Simulation summary

monoclinic Ba2MnO6H6 [P2_1/c] by r²SCAN+U (remark: without LO-TO splitting) → highest-frequency Γ mode without LO–TO splitting 3715 cm^-1
chalcopyrite CdGeP2 [I-42d] by HSEsol (remark: without LO-TO splitting) → highest-frequency Γ mode without LO–TO splitting 403 cm^-1
xenotime-type LuAsO4 by HSE (remark: without LO-TO splitting) → highest-frequency Γ mode without LO–TO splitting 911 cm^-1 [experiment: highest zone-centre phonon 905 cm⁻¹ (polarised Raman)]
tetragonal MoO5P [P4/n] by r²SCAN+U+rVV10 (remark: without LO-TO splitting) → highest-frequency Γ mode without LO–TO splitting 1143 cm^-1
polar orthorhombic HfO2 [Pca2_1] by PBE0 (remark: without LO-TO splitting) → highest-frequency Γ mode without LO–TO splitting 746 cm^-1 [experiment: HfO2 (P21/c): highest zone-centre phonon 773 cm⁻¹ (Raman scattering)]
Sn3WO6 [R3] by r²SCAN (remark: without LO-TO splitting) → highest-frequency Γ mode without LO–TO splitting 833 cm^-1
monoclinic ZnNa2GeO4 [Pc] by r²SCAN (remark: without LO-TO splitting) → highest-frequency Γ mode without LO–TO splitting 776 cm^-1
monoclinic ordered Sr0.2Ca0.8O [C2/m] by r²SCAN0 (remark: without LO-TO splitting) → highest-frequency Γ mode without LO–TO splitting 493 cm^-1
BaSb2B2O7 [R32] by r²SCAN (remark: without LO-TO splitting) → highest-frequency Γ mode without LO–TO splitting 1008 cm^-1
monoclinic GeV3O9 [Cc] by r²SCAN+U (remark: without LO-TO splitting) → highest-frequency Γ mode without LO–TO splitting 1019 cm^-1
tetragonal Zr2Ba3O7 [I4/mmm] by r²SCAN0 (remark: without LO-TO splitting) → highest-frequency Γ mode without LO–TO splitting 683 cm^-1
ferropseudobrookite (Ti2FeO5) by r²SCAN+U (remark: without LO-TO splitting) → highest-frequency Γ mode without LO–TO splitting 764 cm^-1